[r2SCAN] ordered AlP0.875As0.125 (Pm, no. 6), neutral interstitial As, 32-atom supercell: calculated energy of the lowest unoccupied state relative to the highest occupied state = 0.000 eV
[r2SCAN+rVV10] TaLaBa2O6 (R-3, no. 148), Ta-site Fe, 1 of 4 replaced: total spin moment m_s of the cell = 3 Bohr magnetons, maximum spin magnetic moment on a single atom = 2.606 Bohr magnetons
[r2SCAN+SOC] InNb3 (Pm-3n, no. 223), In-site Zr, 1 of 8 replaced: N(E) within ~0.4 eV of E_F = 1.120 states/eV per atom
[vdW-DF2] GaSb (P42/mnm, no. 136), (001)-oriented surface, 6.5 Å thick film: calculated band gap E_g = 0.0 eV [experiment: bulk GaSb (zinc blende, F-43m): band gap 0.72 eV (300 K, optical absorption)]
[r2SCAN+rVV10] CoIrHfSc (F-43m, no. 216), neutral Co-on-Sc antisite, 32-atom supercell, referenced to the pure elements (remark: doubtful: it includes the strain energy of another functional's geometry): ΔE_f = 2.1 eV
[HSE06] Ga4SiO8 (C2/m, no. 12), (001)-oriented surface, 15.1 Å thick film: calculated lowest direct band-gap energy E_dir = 2.914 eV
[MACE-MPA-0 (machine-learned potential)] CoPt2Ni (R-3m): min. optical phonon freq. at Γ (imag. as negative) = 59.26 1/cm
[MS-B86bl] MgRb2ClBr3 (Immm, no. 71), (100)-oriented surface, 12.5 Å thick film: IP = 5.6 eV